Calculated properties

Mg₃BN₃ (P4/mmm), Be_B, 1 in every 8 substituted / DFT (r2SCAN) / calculated largest gap near E_F 0.903 eV / calculated energy gap between occupied and unoccupied states 0.000 eV
YZnPS, neutral P_S in a sheet, 32 atoms per supercell / HISS (remark: doubtful) / calculated largest gap near E_F 1.111 eV
ScBr₂I (C2/m), Zr_Sc, 1 in every 8 substituted / HISS (remark: doubtful) / calculated largest gap near E_F 2.040 eV
RhTe6Cl3 (R-3c), neutral Te vacancy, 40-atom cell / RS-DDH / calculated largest gap near E_F 1.568 eV / calculated energy gap between occupied and unoccupied states 1.568 eV
BaSrZnAs₂ (Cmc2₁) / DFT (r2SCAN) / calculated largest gap near E_F 0.819 eV / calculated energy gap between occupied and unoccupied states 0.819 eV
InSbO₃, Ge_In in a sheet, 1 in every 6 substituted / sX-LDA / calculated largest gap near E_F 2.769 eV / calculated energy gap between occupied and unoccupied states 0.671 eV / total spin moment m_s of the cell 1 μB / maximum site-projected spin moment 0.308 μB
MnSeO₄ (Pnma) / r2SCANh (remark: not the ground state) / calculated largest gap near E_F 2.624 eV / calculated energy gap between occupied and unoccupied states 2.624 eV / maximum site-projected spin moment 4.607 μB; vs observed: ordered moment = 4.95 μB (β, ZnSO4 type, for Mn, 5 K, neutron diffraction)
Pb₃CdTe₄ (R3̄m), neutral Cd_Te (next to 3 Cd and 3 Pb), 32 atoms per supercell / hybrid DFT (HSE06) / calculated largest gap near E_F 0.577 eV / calculated energy gap between occupied and unoccupied states 0.000 eV
Zn₃SSe₂ (P31m), Fe_Zn (next to 4 Se), 1 in every 18 substituted / DFT (PBEsol) / calculated largest gap near E_F 0.617 eV / calculated energy gap between occupied and unoccupied states 0.000 eV
alpha-HgS, As_Hg, 16.7% As-doped / hybrid DFT (HSE06) (remark: doubtful) / calculated largest gap near E_F 0.935 eV; vs observed: undoped HgS (P3121): band gap = 2.1 eV (red form)
NaBeP (P6̄m2), Al_Be, 1 in every 12 substituted / hybrid DFT (HSE06) / calculated largest gap near E_F 1.028 eV / calculated energy gap between occupied and unoccupied states 0.000 eV
RbAgO₂ (Cmcm) / HSEsol / calculated largest gap near E_F 2.877 eV / calculated energy gap between occupied and unoccupied states 2.877 eV
AlTiNbO₆ (Cc), Ge_Al, 1 in every 4 substituted / hybrid DFT (HSE06) / calculated largest gap near E_F 3.252 eV / calculated energy gap between occupied and unoccupied states 1.655 eV / total spin moment m_s of the cell 1 μB / maximum site-projected spin moment 0.705 μB
Ba3W2O9 (R-3c), Sb substituting for W, 1 in 4 / AM05 / calculated largest gap near E_F 3.470 eV / calculated energy gap between occupied and unoccupied states 0.000 eV
zinc-blende CdSe (F4̄3m), Sr_Cd, 1 in every 16 substituted / DFT-LDA / calculated largest gap near E_F 0.388 eV / calculated energy gap between occupied and unoccupied states 0.388 eV; vs observed: undoped CdSe (sphalerite, F-43m): band gap = 1.7 eV (300 K, direct)
BaSi₂ (Pnma) / hybrid DFT (HSE06) / calculated largest gap near E_F 1.116 eV / calculated energy gap between occupied and unoccupied states 1.116 eV; vs observed: band gap = 1.3 eV (orthorhombic, BaSi2 type, 300 K, indirect; one of two listed values)
Hf₃PtS₈, neutral Va_Hf (site 1 of 2) in a sheet, 36 atoms per supercell / HISS / calculated largest gap near E_F 2.309 eV / calculated energy gap between occupied and unoccupied states 2.309 eV
ordered HfS₀.₈Se₁.₂ (P1̄) / HSE06+D3(BJ) / calculated largest gap near E_F 1.345 eV / calculated energy gap between occupied and unoccupied states 1.345 eV; vs observed: HfS0.8Se1.2 (alloy, CdI2-type layered hexagonal, P-3m1): band gap = 1.54 eV (300 K, optical absorption)
Mg₅CrSi₆O₁₈ (P1̄), middle pair / hybrid DFT (HSE06) / calculated largest gap near E_F 3.687 eV / calculated energy gap between occupied and unoccupied states 3.687 eV / total spin moment m_s of the cell 8 μB / maximum site-projected spin moment 3.321 μB
MgVO₃ (Cmcm), Co_Mg, 1 in every 6 substituted / hybrid DFT (HSE06) / calculated largest gap near E_F 3.996 eV / calculated energy gap between occupied and unoccupied states 3.996 eV / total spin moment m_s of the cell 9 μB / maximum site-projected spin moment 2.635 μB
ilmenite-type ZnGeO3 (R-3), Cu substituting for Zn, 1 in 8 / hybrid DFT (HSE06) (remark: doubtful) / calculated largest gap near E_F 3.203 eV
Fr₂TlAlF₆ (Fm3̄m) / DD-r2SCANH / calculated largest gap near E_F 8.758 eV / calculated energy gap between occupied and unoccupied states 8.758 eV
Ba₄O₃ (P4̄3m), Ca_Ba, 1 in every 16 substituted / evGW0@r2SCAN / calculated largest gap near E_F 0.744 eV / calculated energy gap between occupied and unoccupied states 0.261 eV
In₃Ga₃PSb₅ (Cm), B_Ga (site 1 of 3), 11.1% B-doped / DFT (r2SCAN) / calculated largest gap near E_F 0.230 eV / calculated energy gap between occupied and unoccupied states 0.230 eV